rhombohedral PtPdNi4 (R-3m) / rSCAN / density of states within about 0.2 eV of the Fermi level 1.430 states/eV per atom / spin polarisation near the Fermi level -61.33 % / largest spin moment on one atom 0.861 μB
hexagonal LiMg2 (P63/mmc), +2% [0001] uniaxial strain, lateral dimensions fixed / PBE (remark: doubtful) / density of states within about 0.2 eV of the Fermi level 0.387 states/eV per atom
orthorhombic HfAg5Sn2 (Pmm2), (100) biaxial strain, ε = +1% / r2SCAN / density of states within about 0.2 eV of the Fermi level 0.366 states/eV per atom / energy relative to the unstrained cell 1.454 meV/atom / mean in-plane stress, positive in tension 1.254 GPa
tetragonal Re2AgGa (P4/mmm) / PBE / density of states within about 0.2 eV of the Fermi level 0.874 states/eV per atom / mean Fermi velocity 4.373 10⁵ m/s
VSnSe4 (P-3m1), -2.4% biaxial strain in the (0001) plane / PBE+D3(BJ) (remark: doubtful: the average over energy may be far from the value at the Fermi level itself, and can even change the other way) / density of states within about 0.2 eV of the Fermi level 0.375 states/eV per atom
tetragonal CePdGa6 (P4/mmm) / PBE (remark: doubtful) / density of states within about 0.2 eV of the Fermi level 0.949 states/eV per atom / spin polarisation near the Fermi level 57.39 %
hexagonal vanadium(III) nitride (VN) (P63/mmc) / r2SCAN / density of states within about 0.2 eV of the Fermi level 0.506 states/eV per atom / mean Fermi velocity 2.626 10⁵ m/s
tetragonal MnFePt6 (P4/mmm), (100) plane strained biaxially by +1.6%, remaining dimensions unchanged / PBEsol / density of states within about 0.2 eV of the Fermi level 0.851 states/eV per atom / spin polarisation near the Fermi level 0.90 % / largest spin moment on one atom 3.794 μB / energy relative to the unstrained cell 11.92 meV/atom / mean in-plane stress, positive in tension 8.088 GPa
tetragonal InAuO (P4/mmm) / rSCAN / density of states within about 0.2 eV of the Fermi level 0.272 states/eV per atom / mean Fermi velocity 5.529 10⁵ m/s
rhombohedral NiCu2Al (R-3m), +2.25% strain applied along the [0001] axis / LDA / density of states within about 0.2 eV of the Fermi level 0.611 states/eV per atom / mean Fermi velocity 4.484 10⁵ m/s
bct elemental tin (I4/mmm), (110) biaxial strain, ε = +2.4% / LDA / density of states within about 0.2 eV of the Fermi level 0.517 states/eV per atom / mean Fermi velocity 15.36 10⁵ m/s / mean in-plane stress, positive in tension 1.112 GPa
Sn2Si3C4Ge (R3m), at 1.5 GPa / optB88-vdW / density of states within about 0.2 eV of the Fermi level 0.180 states/eV per atom
gamma-nickel / PBE / density of states within about 0.2 eV of the Fermi level 1.706 states/eV per atom / mean Fermi velocity 2.815 10⁵ m/s / spin polarisation near the Fermi level -79.74 % / largest spin moment on one atom 0.661 μB [lab value: ordered moment = 0.6 μB (for Ni, reduced to saturation at 0 K)]
PtFe (Pm-3m) / PBE (remark: not the ground state) / density of states within about 0.2 eV of the Fermi level 1.340 states/eV per atom / mean Fermi velocity 3.081 10⁵ m/s / spin polarisation near the Fermi level -81.30 % / elastic constant C11 114.2 GPa / elastic constant C12 229.1 GPa / elastic constant C44 78.93 GPa
RuZrS4 (Cmmm), at 2.5 GPa / r²SCAN+rVV10 / density of states within about 0.2 eV of the Fermi level 0.528 states/eV per atom
NiSi (Pmmn) / RPBE / density of states within about 0.2 eV of the Fermi level 0.299 states/eV per atom / mean Fermi velocity 5.601 10⁵ m/s
monoclinic NiSbTe4 (P2/m), +1.6% [100] uniaxial strain, lateral dimensions fixed / LDA / density of states within about 0.2 eV of the Fermi level 0.588 states/eV per atom
LaRhGe3 (I4mm), -1.2% biaxial strain in the (110) plane / r2SCAN / density of states within about 0.2 eV of the Fermi level 0.321 states/eV per atom / energy relative to the unstrained cell 3.352 meV/atom / mean in-plane stress, positive in tension -2.260 GPa
TiGaO3 (R3c) / r2SCAN / density of states within about 0.2 eV of the Fermi level 0.531 states/eV per atom / spin polarisation near the Fermi level 99.99 % / largest spin moment on one atom 0.687 μB
ZrSb2O (Cmmm) / PBEsol / density of states within about 0.2 eV of the Fermi level 0.678 states/eV per atom
delafossite PdCoO2 / PBE (remark: doubtful) / density of states within about 0.2 eV of the Fermi level 0.206 states/eV per atom
cubic elemental manganese (Mn) (Im-3m) / revPBE (remark: not the ground state) / density of states within about 0.2 eV of the Fermi level 2.043 states/eV per atom / mean Fermi velocity 2.523 10⁵ m/s / spin polarisation near the Fermi level 59.64 % / largest spin moment on one atom 0.896 μB [lab value: Mn (I-43m): ordered moment = 0.2 μB (for Mn)]
tetragonal Sr2TiNbO6 (P4/mmm), +0.8% strain applied along the [100] axis / PBE / density of states within about 0.2 eV of the Fermi level 0.206 states/eV per atom / energy relative to the unstrained cell 0.646 meV/atom / uniaxial stress, positive in tension 2.245 GPa
orthorhombic CoNiRu (Imm2), keeping the CoNiCu lattice / PBE / density of states within about 0.2 eV of the Fermi level 1.178 states/eV per atom / mean Fermi velocity 2.679 10⁵ m/s
rocksalt chromium(III) nitride / r2SCAN (remark: not the ground state) / density of states within about 0.2 eV of the Fermi level 0.270 states/eV per atom / mean Fermi velocity 2.636 10⁵ m/s / spin polarisation near the Fermi level 70.62 % / largest spin moment on one atom 2.700 μB [lab value: ordered moment = 2.4 μB (for Cr, in the orthorhombic phase below the Néel point, by neutron diffraction)]
cubic TiCoMoAl (F-43m), keeping the TiWMoAl lattice / PBEsol / density of states within about 0.2 eV of the Fermi level 1.101 states/eV per atom / spin polarisation near the Fermi level -12.73 % / largest spin moment on one atom 1.496 μB
rhombohedral Ga2SeTe2 (R-3m) / r²SCAN+rVV10 / density of states within about 0.2 eV of the Fermi level 0.317 states/eV per atom
tetragonal SrRu2As2 (I4/mmm), -2% strain applied along the [100] axis / LDA / density of states within about 0.2 eV of the Fermi level 0.355 states/eV per atom / energy relative to the unstrained cell 3.814 meV/atom / uniaxial stress, positive in tension -2.755 GPa
VSnS4, sheet, -0.75% biaxial strain in its plane / LDA / density of states within about 0.2 eV of the Fermi level 0.518 states/eV per atom / largest spin moment on one atom 0.000 μB
Pb2TiRuO6 (P4/mmm) / PBE (remark: doubtful) / density of states within about 0.2 eV of the Fermi level 0.406 states/eV per atom / spin polarisation near the Fermi level 8.73 % / largest spin moment on one atom 0.182 μB
monoclinic Ag3In4Bi (Pm) / r2SCAN / density of states within about 0.2 eV of the Fermi level 0.342 states/eV per atom
rhombohedral GeSc2Te4 (R-3m) / PBEsol / density of states within about 0.2 eV of the Fermi level 0.952 states/eV per atom